α-TiBr3; LDA; net spin moment: 0.25 μB per atom
Cs2O (11-20) (R-3m, #166), slab thickness = 10.7 Å; PBE+D3(BJ); ionisation energy: 2.12 eV
B2NP (11-20) (R3m, #160), slab thickness = 7.2 Å; GGA-PBEsol; surface formation energy: 0.74 J/m²
ZrSnTe4 (P-3m1, #164); PBE+D3(BJ); lattice parameter a: 3.999 Å; unit-cell edge length c: 12.96 Å
K2PtCl4 (P4/mmm, #123), V_Cl⁰, cell size N_atoms = 28; BLYP; net spin magnetization integrated over the cell: 1 μ_B; maximum site-projected spin moment: 0.676 μ_B
α-Bi2Se3, 2D sheet, 1L nanosheet; PBE+D3(BJ); cleavage energy: 0.41 J/m²
ordered Ge1.5Si1.5N4 (P-6, #174), V_Si⁰, cell size N_atoms = 42; r2SCAN+D3(BJ)-ATM; net spin magnetization integrated over the cell: 4 μ_B; maximum site-projected spin moment: 0.706 μ_B
GeSiN2O (Cc, #9); GGA-PBE; lattice parameter a: 9.209 Å; b: 5.686 Å; unit-cell edge length c: 5.032 Å; D_calc: 3.649 g/cm3; mean distance to the closest neighbouring atom: 1.708 Å; conventional unit-cell parameter β: 90.72 °
YRu2Si2 (100) (I4/mmm, #139), slab thickness = 8.3 Å; GGA-PBEsol (remark: doubtful: the average over energy may be far from the value at the Fermi level itself, and can even change the other way); average DOS within approximately ±0.2 eV of the Fermi level: 0.762 states/eV per atom
PtNiGe2 (P21/m), (010) surface, 5.4 Å film; SevenNet-0 (machine-learned potential); surface formation energy: 1.00 J/m²
Ga2NP (P3m1, #156); GGA-PBE; lattice parameter a: 3.554 Å; unit-cell edge length c: 5.901 Å; D_calc: 4.744 g/cm3; mean distance to the closest neighbouring atom: 2.089 Å; shortest nearest-neighbor distance: 1.978 Å
cubic SrTiO3 (Pm-3m); LDA; average high-frequency dielectric constant: 6.369; static refractive index n(0) averaged over directions: 2.524; birefringence (ne − no): 0.000 [experiment: electronic permittivity 5.1 (cubic perovskite, single crystal, ellipsometry), refractive index 2.41 (cubic, mean index); SrTiO3 (phase not stated): size of the birefringence 0.001 (single crystal, 99% 18O-substituted, ferroelectric, approximate low-temperature maximum, zero field, rotating analyzer)]
TiSnS2Se2, sheet; LDA; E_vac − EF: 6.08 eV
WMoTe4 (Pmma), sheet, 2 layers; HSE06@PBE; calculated direct band gap: 1.506 eV
ordered Cd0.25Zn0.75Se0.5S0.25Te0.25 (Cmm2, #35); PET-OMat-S (machine-learned potential); bulk modulus B0: 51 GPa
LiCl (P63mc), (10-10) surface, 6.8 Å film; r²SCAN; ionisation energy: 7.92 eV
ordered Mg0.5Cd0.5Se (11-20) (P3m1, #156), slab thickness = 6.5 Å; GGA-PBE; ionisation energy: 5.97 eV
IrSbS (Pmn21); PET-OMAD-S (machine-learned potential); bulk modulus B0: 138 GPa
NaCdP (P63mc, #186); GGA-PBEsol; lattice parameter a: 4.326 Å; unit-cell edge length c: 9.296 Å
ordered Sn0.5Ge0.25Si0.25O2 (C2/m, #12), Bi_Sn, 1-in-6 replacement; LDA; substitutional energy: 3.54 eV
B-type Sc2O3 (100), slab thickness = 10.8 Å; GGA-PBEsol; surface formation energy: 1.21 J/m²
Ta2NbGe6 (C222, #21), vanadium dopant on a tantalum site, 1-in-8 replacement; GGA-PBEsol (remark: doubtful: it includes the strain energy of another functional's geometry); substitutional energy: 0.25 eV
Fe2Ni (Cmme), (110) surface, 3.5 Å film; LDA (remark: doubtful: the cell's symmetry or starting geometry may have kept it from a lower structure); E_vac − EF: 4.39 eV
Na2S (Fm-3m), (110) surface, 20.3 Å film; MACE-MPA-0+D3(BJ) (machine-learned potential); surface formation energy: 0.64 J/m²
SrAlSi (P-6m2, #187), V_Sr⁰, cell size N_atoms = 24; MS2; average DOS within approximately ±0.4 eV of the Fermi level: 0.347 states/eV per atom
Pt2S2SeTe (Pm), Br substituting for Te, 1 in 4; optB88-vdW (remark: doubtful: it includes the strain energy of another functional's geometry); substitutional energy: -0.19 eV
MnFeCo (Fmm2, #42); GGA-PBE; net spin moment: 1.96 μB per atom
MgHfTa2O8 (C2, #5); GGA-PBE; lattice parameter a: 6.805 Å; b: 10.80 Å; unit-cell edge length c: 4.947 Å
TiSnSe4 (Pmn21, #31), 2D sheet, 4-layer-thick film; rev-vdW-DF2; E_vac − EF: 5.95 eV
Ta3AlC2 (P63/mmc, #194), Si_Al, 1-in-8 replacement; GGA-PBE; average DOS within approximately ±0.4 eV of the Fermi level: 0.211 states/eV per atom
BeZnO2 (110) (I-42d, #122), slab thickness = 6.0 Å; GGA-PBEsol; mean distance to the closest neighbouring atom: 1.662 Å; slab thickness d between the centres of the outermost atoms: 4.843 Å; shortest nearest-neighbor distance: 1.533 Å
ordered In0.5Al0.5BP2 (Amm2, #38); GGA-PBEsol; E_form: -0.09 eV/atom